Calculated properties

According to DFT-PBE, the (11-20) surface of Na3Cl2Br (P-6m2) (6.0 Å film) has an electron affinity of 2.23 eV. At the DFT-PBE level, the YSc2AlN4(010) surface (No. 12) (film 6.4 angstroms in thickness) shows an electron affinity of 2.16 eV. According to DFT-PBE, the gamma-tellurium dioxide(010) surface (film 10.2 angstroms in thickness) has an electron affinity of 2.87 eV. At the DFT-PBEsol level, the Ga4AlAs5(100) surface (No. 82) (film 9.0 angstroms in thickness) shows an electron affinity of 4.08 eV. At the DFT-PBE level, the (100) surface of NbVO5 (Pmn21) (3.7 Å film) shows an electron affinity of 4.67 eV. According to DFT (LDA), a sheet of GeSb2SeTe3 (remark: doubtful) has an electron affinity of 5.03 eV. At the HSE06@PBE level, a sheet of WMoS4 (Pmma) (1 layer) shows an electron affinity of 3.62 eV. According to DFT-PBEsol, a sheet of WS2 (tungsten disulphide) (No. 194) (N = 3 layers) has an electron affinity of 4.05 eV. When WS2 (R3m) is measured, the electron affinity is 3.62 eV (film, 1 layer, inverse photoemission with UPS). At the DFT-PBEsol level, the In5As4Sb(100) surface (No. 119) (film 6.6 angstroms in thickness) shows an electron affinity of 4.55 eV. According to DFT-PBEsol, the germanium-I(111) surface (6.6 Å thick hydrogen-passivated film) has an electron affinity of 3.93 eV. At the DFT-r2SCAN level, the rock-salt magnesium sulphide(001) surface (film 7.8 angstroms in thickness) shows an electron affinity of 2.38 eV. At the HSE06@PBE level, a (100) film of MgZnF4 (about 13 Å thick ({110} on the underlying tetragonal axes), with Cl for the outermost F) shows an electron affinity of 5.08 eV. According to HSE06@PBE, the (100) facet of AlTaO4 (aluminium tantalate) (No. 12) (film 17.4 angstroms in thickness) has an electron affinity of 3.19 eV. According to rev-vdW-DF2, a (110) film of PbSe (lead(II) selenide) (thickness ≈ 13 Å) has an electron affinity of 4.07 eV. At the rev-vdW-DF2 level, a sheet of PbSnO2 (P4mm) (2 layers) (remark: doubtful) shows an electron affinity of 2.16 eV. According to HSE06@PBE, the (100) surface of Ag2GeS3 (Cmc21) (17.5 Å film) has an electron affinity of 4.41 eV. At the DFT-PBE level, the scrutinyite-type stannic oxide(100) surface (film 4.8 angstroms in thickness) shows an electron affinity of 6.52 eV. Experimentally, SnO2 (rutile, P42/mnm) has an electron affinity of 4.5 eV (approximate, from conduction band minimum versus vacuum). At the DFT-r2SCAN level, the theta-aluminium oxide(100) surface (film 11.6 angstroms in thickness) shows an electron affinity of 1.94 eV. In experiments on Al2O3 (phase not stated), the electron affinity is 1 eV. At the rev-vdW-DF2 level, a sheet of W2Te3S (No. 8) (1-layer slab) shows an electron affinity of 3.83 eV. According to DFT-PBE, the ferroelectric orthorhombic zirconium oxide(100) surface (film 8.0 angstroms in thickness) has an electron affinity of 3.39 eV. Experiment gives ZrO2 (phase not stated) an electron affinity of 2.07 eV. According to vdW-DF2, a sheet of Cu2SO4 (cuprous sulfate) (No. 70) (N = 3 layers) has an electron affinity of 4.36 eV. At the DFT-PBE level, the (100) surface of CsAuO (Cmcm) (5.8 Å film) shows an electron affinity of 1.29 eV. According to DFT-PBE, a sheet of Mg2SnBr6 has an electron affinity of 3.44 eV. At the optB88-vdW level, a sheet of LiNH2O3 (No. 14) (N = 2 layers) shows an electron affinity of 3.32 eV.